We ran r2SCAN on the (10$\bar{1}$1) CaWN$_2$ surface (P6$_3$/mmc) and found that its surface energy σ is 2.3 J m⁻². When Ni3PtGe4 (Pm) is calculated with r2SCAN, the average volume per atom is 14 A^3/atom. When HfTa$_9$O$_{25}$ (P$\bar{1}$) (element: O, face: (0 1 0)) is calculated with r2SCAN, the surface oxygen vacancy formation energy is -0.88 eV. In experiments on MgTa2O6 (P42/mnm), the bulk modulus is 205.8 GPa (powder, high-pressure synchrotron X-ray diffraction). We ran r2SCAN on MgTa2O6 (P42/mnm) and found that its compression modulus is 195 GPa. We ran r2SCAN+rVV10 on CaMg$_2$N$_2$ (P$\bar{3}$m1) and found that its compression modulus is 113 GPa. When the (001) NbP surface (I4$_1$md) is calculated with r2SCAN, the surface energy σ is 2.4 J m⁻². When Cd$_3$SiO$_5$ (P4$_2$/mcm) is calculated with r2SCAN, the calculated density is 6.34 g cm⁻³, the E$_{hull}$ (compound itself excluded from the hull) is 108 meV atom⁻¹ and the cohesive energy (E$_{coh}$) is 4.24 eV per atom. We ran r2SCAN on Tm2RhGe2 (C2/m) and found that its calculated density is 9.88 g cm⁻³, its E$_{hull}$ (compound itself excluded from the hull) is -5 meV atom⁻¹ and its D(E$_F$) is 0.38 per eV per atom. We ran r2SCAN on a neutral Ag vacancy in Zr5AgHg2 (P42/mcm) and found that its vacancy-induced Δμ$_{tot}$ is 0.00 μ_B. We ran HSE06 on Ba2TiPoO6 (Fm-3m) and found that its computed electronic band gap is 3.4 eV. When Fe$_2$NiRhSbAs$_7$ (P1) is calculated with r2SCAN, the average volume per atom is 17 A^3/atom. We ran r2SCAN on Dy6Co2Ga (Immm) and found that its compression modulus is 56 GPa. When Li$_2$SbAsO$_6$ (R3) is calculated with r2SCAN+rVV10, the shear elastic modulus is 44 GPa and the Young modulus is 115 GPa. We ran r2SCAN on CdZn$_4$Be$_3$Se$_8$ (Cmm2) and found that its total magnetic moment per atom is 0.0 Bohr magnetons per atom. When the (0001) surface of Li2TiCl6 (R-3) is calculated with HSE06, with the vacuum from r2SCAN+rVV10, the ionisation energy calculated with HSE06 is 8.71 eV and the depth of the HSE06 conduction band edge below the vacuum level at the most stable surface is 5.30 eV. When Mg$_{11}$BeSi$_{12}$SbAs$_{23}$ (P1) is calculated with r2SCANh, the total magnetic moment per atom is 0.0 Bohr magnetons per atom.